r²SCAN+rVV10 run on RhPdTe₂I₂ (#12) finished: formation energy = -0.37 eV/atom
r2SCAN meta-GGA run on Au₄Sc₃C (#71) finished: magnetic moment = 0.12 μB/atom
r2SCAN meta-GGA run on SnSc₃B (#221) finished: density = 4.37 g/cm³, energy above competing phases = -11 meV/atom, cohesive energy = 4.99 eV/atom, states at Fermi level = 0.24 per eV per atom
r²SCAN+D4 run on Nb₃I₇ (#2) (remark: the crystal is unstable) finished: energy to give off solid I = 0.84 eV per I atom
DFT (PBE) run on ordered SrIn₀.₅Al₁.₅ (#194) finished: formation energy = -0.27 eV/atom
r2SCAN meta-GGA run on CoBa₄O₅ (#129) finished: density = 6.08 g/cm³, energy above competing phases = 41 meV/atom, cohesive energy = 5.15 eV/atom
r²SCAN+U run on Ni₃NaF₁₂ (#148) (remark: the magnetic order is undecided) finished: magnetic moment = 0.19 μB/atom
r2SCAN meta-GGA run on Lu3Ge4 (Cmcm) finished: magnetic moment = 0.00 μB/atom
r2SCAN meta-GGA run on CaRuGeH (P4/nmm) finished: magnetic moment = 0.00 μB/atom
DFT (PBEsol) run on hollandite-type Ir₄KO₈ (#87) finished: density = 9.70 g/cm³, states at Fermi level = 0.84 per eV per atom
r2SCAN meta-GGA run on TiMg₃O₄ (#13) finished: volume = 9.6 Å³/atom
r2SCAN meta-GGA run on Sn₂In₂Ba₃ (#136) finished: formation energy = -0.71 eV/atom
r²SCAN+rVV10 run on KAgO2 (C2/m) finished: volume = 15.5 Å³/atom
PBEsol against the same mixture run on Cs2Rb2Al5F19 (P4/mmm), compare: mixture finished: energy in PBEsol above the mixture of its competing phases = 41 meV per atom
HSE06 hybrid DFT run on FeCa₂LiN₂ (#132) finished: calculated band gap = 1.43 eV
HSE06 hybrid DFT run on HfLuO₃F (#2) finished: formation energy = -3.76 eV/atom
r2SCAN meta-GGA run on LuY2P3 (P-3m1), species: P finished: mean energy to give off all its P as a solid = 3.69 eV per P atom, mass that it can give off as P = 20.8 %
diffusion Monte Carlo on cohesion (with LDA's fixed nodes, against r²SCAN+rVV10) run on ScHSe (#187) finished: correction by diffusion Monte Carlo to the cohesive energy = -0.21 eV per atom
r2SCAN meta-GGA run on EuO₂C₂N₂ (#43) finished: density = 3.92 g/cm³, energy above competing phases = 116 meV/atom, cohesive energy = 5.88 eV/atom
r2SCAN meta-GGA run on CoWSi (#91) finished: largest atomic moment = 0.87 μB, magnetisation = 0.30 T, size of the spin polarisation at Fermi level = 31 %, lead of parallel spins over the best other order = 24 meV per magnetic atom
r²SCAN+D4 run on lutetium oxybromide (LuOBr) (#129) finished: volume = 19.8 Å³/atom [experiment: volume 19.73 Å³/atom (293 K, diffraction)]
DFT (PBE) run on Al₃Ni₂Lu (#191) finished: formation energy = -0.64 eV/atom
r²SCAN+U run on crednerite MnCuO₂ finished: shear modulus = 45 GPa, Young's modulus = 122 GPa
r2SCAN meta-GGA run on chromium(III) sulfide (Cr₂S₃) (#70) finished: volume = 17.7 Å³/atom